DFT results

LDA run on Sc3B5N8 (space group Pmm2) finished: volume = 9.2 Å³/atom
GW (G₀W₀@PBE) run on BN (space group Fm-3m) finished: calculated smallest direct gap = 6.838 eV [lab value: BN (hexagonal layered, P63/mmc): smallest direct gap 6.36 eV (film, 300 K, photocurrent excitation spectroscopy)]